DFT results

Task: estimate the r2SCAN result for Fe substituting for Ge in AgGeSiP3 in No. 8 (25% Fe substitution) (remark: doubtful).
Answer: cell spin magnetic moment 4.056 μB and max. atomic spin moment ms 3.228 μB

Q: What does r2SCAN+D3(BJ) give for Bi substituting for Sn in CZTS (Cu2ZnSnS4) in No. 82 (1 of 5 replaced)?
A: The cell spin magnetic moment is 0.925 μB and the max. atomic spin moment ms is 0.074 μB.

Task: estimate the r2SCAN result for the (11-20) surface of Ba2PdSe in R-3m (9.1 Å film).
Answer: surface energy σ 0.60 J/m2

Q: What does optB88-vdW give for ZrTi4 in I4/m (remark: doubtful: it includes the strain energy of another functional's geometry)?
A: The formation enthalpy is 0.07 eV per atom.

Task: estimate the r2SCAN result for MgMnCu2S4 in I-42m.
Answer: a-axis lattice constant 5.401 Å, unit-cell parameter c 10.58 Å, ρ_calc 3.600 g/cc, mean nearest-neighbour (NN) spacing 2.302 Å and minimum nearest-neighbour distance 2.279 Å

Task: estimate the HSE06 result for a (10-10)-oriented surface of Ti2CSb in No. 194 (13.9 Å thick).
Answer: density of states within about 0.2 eV of the Fermi energy 0.572 states/eV per atom

Task: estimate the HSE12s result for the (111) surface of Na2PdH6 in Fm-3m (12.5 Å film) (remark: doubtful: it includes the strain energy of another functional's geometry).
Answer: surface energy σ 0.17 J/m2

Task: estimate the HSE06 result for Te substituting for Sb (site 3 of 3) in Ga7AsSb6 in No. 44 (1 of 12 replaced).
Answer: computed largest spacing between adjacent energy levels near the Fermi level 0.478 eV and computed highest occupied to lowest unoccupied eigenvalue gap 0.000 eV

Task: estimate the LDA result for Te substituting for Ti in BaTiO3 in Amm2 (1 in 6).
Answer: computed largest spacing between adjacent energy levels near the Fermi level 1.508 eV and computed highest occupied to lowest unoccupied eigenvalue gap 1.508 eV
Experimentally, undoped BaTiO3 (phase not stated) has a band gap of 3.41 eV (polycrystal, thermal gap extrapolated to 0 K from high-temperature redox enthalpies, high-temperature equilibrium conductivity).

Task: estimate the HISS result for TiSn4Se10 in P-3m1.
Answer: computed largest spacing between adjacent energy levels near the Fermi level 1.115 eV and computed highest occupied to lowest unoccupied eigenvalue gap 1.115 eV

Q: What does PBEsol give for a (11-20)-oriented surface of CaVB4 in No. 191 (7.6 Å thick)?
A: The surface energy σ is 2.37 J/m2.

Task: estimate the r2SCAN result for Br substituting for O (site 2 of 5) in Li4MoO5 in No. 2 (1 of 20 replaced).
Answer: a-axis lattice constant 5.087 Å, unit-cell parameter b 5.204 Å, unit-cell parameter c 8.197 Å, average nearest-neighbor distance at the 6-coordinate dopant site 2.496 Å and change in average atomic volume 10.11 %

Q: What does r2SCAN+D3(BJ) give for a 2D sheet of uranyl metaborate (UB2O6) in No. 15 (1L)?
A: The mean nearest-neighbour (NN) spacing is 1.479 Å, the distance between the outermost atomic planes is 3.514 Å, the a-axis lattice constant is 4.213 Å and the unit-cell parameter b is 12.64 Å.

Q: What does r2SCAN+rVV10 give for Ca substituting for La (20-fold site) in LaCo4B in No. 191 (1 of 6 replaced)?
A: The density of states within about 0.4 eV of the Fermi energy is 0.811 states/eV per atom, the DOS spin polarization near EF is -54.45 %, the cell spin magnetic moment is 25.71 μB and the max. atomic spin moment ms is 1.960 μB.

Q: What does HSE03 give for the (110) surface of Mg3IrAu2 in P4/mmm (4.4 Å film)?
A: The density of states within about 0.2 eV of the Fermi energy is 0.485 states/eV per atom.

Q: What does r2SCAN give for Fe4Pd4Ni in No. 139?
A: The total magnetic moment per atom is 1.61 Bohr magnetons per atom.

Q: What does r2SCAN+D3(BJ) give for a 2D sheet of ThBrCl in No. 11 (1L)?
A: The formation enthalpy is -1.93 eV per atom.

Task: estimate the PBEsol result for MgCu2SiSe3Te in No. 8.
Answer: me* 0.11 m_e

Q: What does LDA give for a (001)-oriented surface of Sc3Se2S in No. 71 (17.1 Å thick)?
A: The density of states within about 0.2 eV of the Fermi energy is 0.526 states/eV per atom.

Task: estimate the r2SCAN result for neutral O at an interstitial site in LaRu in No. 194 (32-atom supercell, referenced to the pure elements) (remark: doubtful).
Answer: formation energy -3.84 eV

Q: What does PBEsol give for a (101)-oriented surface of RhNi2Al3 in No. 123 (13.8 Å thick)?
A: The density of states within about 0.2 eV of the Fermi energy is 0.449 states/eV per atom.

Q: What does PBEsol give for a (010)-oriented surface of ZrTiTe3 in No. 11 (3.8 Å thick)?
A: The surface energy σ is 0.62 J/m2.

Task: estimate the r2SCAN+rVV10 result for PdNiGe in P-62m (remark: doubtful: it includes the strain energy of another functional's geometry).
Answer: formation enthalpy -0.42 eV per atom

Q: What does optPBE-vdW give for the neutral vanadium self-interstitial in MgSc2VO6 in No. 1 (30-atom simulation cell)?
A: The cell spin magnetic moment is 6 μB and the max. atomic spin moment ms is 1.683 μB.

Q: What does GAM give for a (10-10)-oriented surface of Pd2Ag7 in No. 162 (4.3 Å thick) (remark: doubtful)?
A: The vacuum work function is 4.16 eV.

Task: estimate the TASK result for a (010)-oriented surface of ZrSSe in No. 62 (5.8 Å thick).
Answer: VBM depth below vacuum 5.04 eV

Q: What does WC give for Cl substituting for O in Ba2RuInO6 in Fm-3m (1 in 18) (remark: not the ground state)?
A: The cell spin magnetic moment is 8 μB and the max. atomic spin moment ms is 1.773 μB.

Task: estimate the PBEsol result for orthorhombic ruthenium diboride.
Answer: density of states within about 0.4 eV of the Fermi energy 0.256 states/eV per atom, Voigt–Reuss–Hill shear modulus 176.2 GPa, E_Hill 443.1 GPa, Poisson's ratio (Voigt–Reuss–Hill average) 0.257, longitudinal wave velocity of the polycrystalline aggregate 8.377 km s⁻¹ and aggregate shear-wave velocity VS 4.789 km s⁻¹
When RuB2 (Pmmn) is measured, the Young's modulus is 366 GPa (polycrystal, nanoindentation).

Q: What does BEEF-vdW give for Pt substituting for Si in magnesium metasilicate post-perovskite in No. 63 (16.7% Pt substitution)?
A: The computed largest spacing between adjacent energy levels near the Fermi level is 2.604 eV and the computed highest occupied to lowest unoccupied eigenvalue gap is 2.604 eV.
As measured, undoped MgSiO3 (enstatite, Pbca) has a band gap of 8.8 eV (300 K, normal-incidence specular reflectance).

Task: estimate the PBEsol result for S substituting for O (site 5 of 6) in strontium metaniobate (SrNb2O6) in No. 14 (1 of 24 replaced).
Answer: ΔE_sub 3.94 eV

Q: What does LDA give for ZrFe4Si2 in No. 136?
A: The total magnetic moment per atom is 0.51 Bohr magnetons per atom.

Q: What does HSE06 give for vanadium substituting for In in NaCl-type indium monoselenide (25% V substitution)?
A: The density of states within about 0.4 eV of the Fermi energy is 0.323 states/eV per atom, the DOS spin polarization near EF is -1.19 %, the cell spin magnetic moment is 2.951 μB and the max. atomic spin moment ms is 2.809 μB.